Simulation summary

| compound | space group | theory | remark | formation energy [eV/atom] | experimental value |
|---|---|---|---|---|---|
| Rb3SF | #221 | DFT (LDA) | - | -2.0 | - |
| Ti6IrCo | #139 | DFT-PBEsol | - | -0.4 | - |
| NbCu2 | #71 | DFT-PBEsol | - | 0.1 | - |
| SrCaAu4Sn4 | #99 | TM | doubtful: it includes the strain energy of another functional's geometry | -0.5 | - |
| AgInOS | P21/c | DFT-HSE06 | doubtful: it includes the strain energy of another functional's geometry | -0.8 | - |
| AlB2N2P | #156 | PET-MAD-S 1.6 (machine-learned potential) | - | -0.7 | - |
| W3Si5C8 | #156 | DFT-r2SCAN | - | 0.1 | - |
| Lu4CGa2 | #139 | SevenNet-0 (machine-learned potential) | - | -0.5 | - |
| Ba4MgZn3Ge4 | #44 | AM05 | - | -0.5 | - |
| Ti8Re | #139 | DFT-r2SCAN | - | 0.0 | - |
| C48H20Cl4 | P-1 | HSE06+D3(BJ) | doubtful: it includes the strain energy of another functional's geometry | 0.0 | - |
| PuSi3 | P4/mmm | DFT-PBEsol | - | -0.6 | - |
| Ba2ScC4 | #139 | TM | - | 1.3 | - |
| Nb4CoPt3Si4 | Pm | MACE-MPA-0 (machine-learned potential) | - | -0.8 | - |
| PbZn3SeTe3 | #38 | PET-OMat-S (machine-learned potential) | - | -0.4 | - |
| Hf2CrPt | P4/mmm | OFR2 | - | -0.5 | - |
| HgMn6Te7 | #119 | DFT-PBEsol | - | 0.1 | - |
| Hg2Sn2SeTe3 | #12 | DFT (LDA) | doubtful: it includes the strain energy of another functional's geometry | -0.2 | - |
| Ga7PAs6 | R3m | r2SCAN+rVV10 | doubtful: it includes the strain energy of another functional's geometry | -0.4 | - |
| auricupride (Cu3Au) | - | DFT-HSE06 | - | -0.1 | formation enthalpy -29 kJ/mol (320 K) |
| LiCu3ZrTe4 | #215 | r2SCAN-L | doubtful: it includes the strain energy of another functional's geometry | -0.6 | - |
| Hg3SnPb2As3Sb3 | #8 | DFT-r2SCAN | - | 0.1 | - |
| VNi5 | #12 | MACE-MPA-0 (machine-learned potential) | - | -0.2 | - |
| IrPt2Cu3 | #47 | OFR2 | - | 0.0 | - |